Simulation summary

crystal; symmetry; system; method; remark; average volume per atom [Å3/atom]; experimental value
1T-PtSe2; P-3m1; +1.5% uniaxial strain along [11-20]; HSE06+D3(BJ); doubtful: it relaxed to a cell whose proportions differ from the given one's by over 8%; 19; unstrained PtSe2 (P-3m1): volume 20.18 Å³/atom (diffraction)